DFT results

According to G0W0+BSE, Bi2La2O4I3Br (space group No. 107) has an index of refraction n at a wavelength of 589 nm accounting for electron-hole attraction of 2.425.

At the r2SCAN+SOC level, Pb2HgSeTe2 (space group Imm2) shows a volume of 31 Å^3/atom.

According to PBEsol, SnPt6Ti (space group No. 123) has a second-order elastic constant C33 of 325.7 GPa, a second-order elastic constant C44 of 91.20 GPa, a ν_H of 0.344, a longitudinal wave velocity of the polycrystalline aggregate of 4.458 km s⁻¹, a polycrystalline transverse sound velocity of 2.176 km s⁻¹ and a Debye temperature from elastic wave velocities of 292.1 K.

According to PBEsol, Ca2N2Br (space group No. 15) has an enthalpy of formation of -1.3 eV atom⁻¹.

At the TM level, RuTa2 (space group No. 12) (+2.4% axial strain in the [100] direction) shows a N(E) within ~0.2 eV of E_F of 0.659 states/eV per atom.

According to GFN1-xTB (tight binding), SiGe7 (space group No. 115) (+3% axial strain in the [001] direction) has a volume of 24 Å^3/atom.

According to GW (G₀W₀@HSE06), CB4Cl6O (space group No. 160) (P = 1 GPa) has a calculated smallest valence-to-conduction band gap at the same k-point of 7.210 eV.

According to PET-OMAD-S (machine-learned potential), Nb2MoO6 (space group P-31c) has a max. Γ phonon freq. (computed cell) of 750.0 cm^-1 and an energy relative to the P-31m ordering with 67% unlike pairs of -109.5 meV atom⁻¹.

At the HSE06 level, cesium silver bismuth chloride double perovskite ((001) biaxial strain, ε = -1.5%) shows a density ρ of 4.149 g/cm^3, a ⟨d_NN⟩ of 2.906 Å, a shortest Ag–neighbor distance in the first coordination shell of 2.675 Å, a longest center-to-vertex distance in the Ag coordination polyhedron of 2.824 Å and an out-of-plane strain ε_⊥ for the (001) orientation of 1.548 %.

At the HSE06 level, Cu2K4AsSb (space group No. 38) shows a calculated band-gap energy of 1.7 eV.

At the PBEsol+D3(BJ) level, CsKLaBiTe4 (space group P2/m) (remark: doubtful: it includes the strain energy of another functional's geometry) shows an enthalpy of formation of -1.0 eV atom⁻¹.

According to r2SCAN, HgMg3N2O (space group No. 123) has a density ρ of 6.358 g/cm^3, a ⟨d_NN⟩ of 2.076 Å, a lattice constant a of 3.096 Å and a lattice parameter c of 8.651 Å.

According to M05, BiInNa2Cl6 (space group No. 146) has a calculated smallest valence-to-conduction band gap at the same k-point of 5.041 eV.

According to r2SCAN, AgZrGe (space group No. 139) (constrained to the ZrCuGe lattice) has a N(E) within ~0.2 eV of E_F of 0.237 states/eV per atom.

At the HSE06 level, HfZrPt2Pd4 (space group P4/mmm) (remark: doubtful: the average over energy may be far from the value at the Fermi level itself, and can even change the other way) shows a N(E) within ~0.2 eV of E_F of 0.152 states/eV per atom.

At the r2SCAN+rVV10 level, C4H10N4O2 (space group No. 2) (P = 4 GPa) shows a volume of 7 Å^3/atom. When C4H10N4O2 (P-1) at ambient pressure is measured, the volume is 8.77 Å³/atom (295 K, diffraction).

At the HSE06 level, NbLi3S2Se2 (space group No. 9) shows a volume of 29 Å^3/atom.

According to HSE06, YSbCu2Te4 (space group No. 10) has a calculated smallest valence-to-conduction band gap at the same k-point of 1.653 eV and a median optical excitation energy of 3.464 eV.

According to r2SCAN+SOC, Ga3PdPt2LaCa2 (space group No. 38) (P = 9 GPa) has a N(E) within ~0.2 eV of E_F of 0.516 states/eV per atom.

According to SevenNet-0 (machine-learned potential), Sn2GeC (space group No. 122) has an isotropic shear modulus μ (Hill approximation) of 21.72 GPa, an isotropic Young's modulus in the Voigt–Reuss–Hill (VRH) scheme of 59.52 GPa, a second-order elastic constant C11 of 102.2 GPa, a second-order elastic constant C12 of 66.13 GPa, a second-order elastic constant C13 of 65.17 GPa and a second-order elastic constant C33 of 92.71 GPa.

According to MACE-MPA-0 (machine-learned potential), NiPt4Fe5 (space group No. 47) ((001) biaxial strain, ε = +2.4%) has a volume of 14 Å^3/atom.

According to LDA, SnTi2Se6 (space group No. 162) (P = 2 GPa) has a N(E) within ~0.2 eV of E_F of 0.376 states/eV per atom.

At the LDA level, Co4TiZr3Ge4 (space group No. 6) (+0.8% axial strain in the [100] direction) shows a N(E) within ~0.4 eV of E_F of 0.742 states/eV per atom.

At the r2SCAN level, PbMgSe2 (space group No. 12) shows a calculated smallest valence-to-conduction band gap at the same k-point of 1.885 eV.